First-principles data

Compound	Space group	System	Functional	Remark	Result	experimental value
SrBaPI	R3m	-	MACE-MPA-0 (machine-learned potential)	-	energy of formation -1.5 eV per atom	-
TaNbAsP	Imm2	(010) surface, 6.9 Å film	optB88-vdW	-	density of states within about 0.2 eV of the Fermi level 0.520 states/eV per atom	-
(0001)-oriented B6P surface	R-3m	7.9-Å-thick slab	r2SCAN+D3(BJ)	doubtful: it includes the strain energy of another functional's geometry	surface energy 3.2 J/m²	-
Co2FeMnLa4Si4	I-42m	-	WC	-	density of states within about 0.4 eV of the Fermi level 0.726 states/eV per atom	-
YSc4N5	I4/m	(001) surface, 4.6 Å film	DFT (PBE)	-	surface energy 1.0 J/m²	-
HgMgCd2S2Te2	Cm	-	r2SCAN+D4	-	hole mass (harmonic mean over directions) 0.274 m_e	-
Ta3AlC2	P63/mmc	-	DFT (PBEsol)	-	lattice constant a 3.076 Å; lattice constant c 19.14 Å	a = 3.09, c = 19.15 Å (MAX phase)
pyrite-type PtSb2	Pa-3	-	DFT (PBE)	-	volume 23 Å³ per atom	volume 22.28 Å³/atom (diffraction)